With r2SCAN+rVV10, we obtain for K3As7 in P21/m a calculated E_g of 1.40 eV.
With r2SCAN+rVV10, we obtain for Rb3LuI6 in C2 a theoretical density of 3.94 g/cm3 and an atomization energy per atom of 3.19 eV/atom.
With HSE06, we obtain for Er2Mg3Sb4 in P-3m1, no. 164 (remark: 4f levels left out) a calculated E_g of 0.49 eV.
With r2SCAN, we obtain for NaSbF6 in R-3 a shear modulus G of 9.5 GPa and an E of 21 GPa.
Calculations on BrLaTe in P4/nmm, no. 129 with DD-r2SCANH with spin-orbit coupling yield a calculated E_g of 1.20 eV.
With HSE06+D3, we obtain for BeGeF4 in R3 a volume of 17.0 A^3/atom.
When BaS3Sn (monoclinic) is measured, the density is 4.14 g/cm³ (experimental). Calculations on BaS3Sn in Pnma, no. 62 with PBE yield a theoretical density of 4.63 g/cm3, a ΔE vs. competing phases of 12 meV atom⁻¹ and an atomization energy per atom of 3.97 eV/atom.
With r2SCAN, we obtain for chalcopyrite BeSiN2 in I-42d a bulk elastic modulus of 238 GPa.
With PBE+U, we obtain for MgO4V2 in P21/c, no. 14 a formation enthalpy of -2.54 eV/atom.
With HSE06, we obtain for AsBaNa in P63/mmc, no. 194 a calculated direct gap E_g^dir of 1.37 eV.
Calculations on A15 SbV3 with r2SCAN yield a total magnetic moment per atom of 0.00 Bohr magnetons per atom.
Calculations on HgHfF6 in R-3 with r2SCAN+U yield a theoretical density of 6.29 g/cm3 and a ΔE vs. competing phases of 44 meV atom⁻¹.
With r2SCAN, we obtain for Er2Rh5Zn3 in R-3m, no. 166 a formation enthalpy of -0.69 eV/atom.
Calculations on CuHgPS4 in Pna21, no. 33 with r2SCAN+rVV10 yield a volume of 20.3 A^3/atom.
In the lab, La2MgO6Ti (P21/c) shows a volume of 12.10 Å³/atom (diffraction). Calculations on La2MgO6Ti in R-3, no. 148 with r2SCAN yield a volume of 12.1 A^3/atom.
With HSE06, we obtain for K4O3 in C2/m, no. 12 a calculated E_g of 3.43 eV.